Simulation summary

C₄O₆ (space group P2₁/c, No. 14) by r2SCAN+D3(BJ) (remark: without LO-TO splitting) → highest Γ-point phonon frequency 1920 cm-1
2H-VTe2 (space group P63/mmc) by rVV10 → D(E) averaged from about 0.2 eV below to about 0.2 eV above E_F 0.505 states/eV per atom, degree of spin polarisation around E_F -43.12 %, largest local magnetic moment (spin contribution) 0.977 Bohr magnetons
Y₄Au₃Li (space group P4/mmm, No. 123) by HSE12s → calculated energy band gap 0.00 eV
CsScS₂ (space group P6₃/mmc, No. 194) by DFT-PBEsol → static dielectric constant 15.0
MgZn3Te4 (space group P-43m), -1.5% biaxial strain in the (110) plane by DFT-HSE06 → calculated direct gap E_g,dir 2.314 eV; vs experiment: unstrained MgZn3Te4 (alloy, F-43m): band gap 2.4 eV (UV-vis-NIR transmittance)
Ga₃Al₃TeSe₂S₃ (space group P31m, No. 157), +1% biaxial strain in the (0001) plane by HSE06+D3(BJ) → average volume per atom 23.5 A^3/atom
AgCuZn₂ (space group P4/mmm, No. 123) by AM05 → D(E) averaged from about 0.2 eV below to about 0.2 eV above E_F 0.245 states/eV per atom, average electron speed at the Fermi level 12.01 10⁵ m/s
Sc₂InAlN₄ (space group Pm, No. 6), +1.5% biaxial strain in the (010) plane by DFT (LDA) → calculated energy band gap 1.88 eV
K₆F₄BrCl (space group C2/m, No. 12) by r2SCAN+D3(BJ) → static dielectric constant 5.4
Ta₂NbRu (space group Fm-3m, No. 225) by DFT-r2SCAN → average volume per atom 16.6 A^3/atom
Ga₂GeTe (space group I-42d, No. 122), +3% biaxial strain in the (001) plane by CAM-B3LYP → calculated direct gap E_g,dir 2.690 eV, elastic strain energy 13.93 meV per atom, mean in-plane stress σ_∥ (positive = tensile) 2.674 GPa
InAl₄P₄As (space group R3m, No. 160) by PET-MAD-S 1.6+D3(BJ) (machine-learned potential) → bulk modulus B_0 76 GPa
LiTlMoF₆ (space group P312, No. 149) by DFT (LDA) → D(E) averaged from about 0.2 eV below to about 0.2 eV above E_F 0.834 states/eV per atom, degree of spin polarisation around E_F 100 %, largest local magnetic moment (spin contribution) 1.570 Bohr magnetons
MgHg₄STe₄ (space group I-4m2, No. 119), at 6 GPa by HISS+SOC → calculated direct gap E_g,dir 0.870 eV
La₂YNi₂ (space group Cmmm, No. 65) by r2SCAN+rVV10 → average volume per atom 24.6 A^3/atom
Ca₂HFCl₂ (space group P-4m2, No. 115) by DFT-r2SCAN → enthalpy of formation -2.63 eV/atom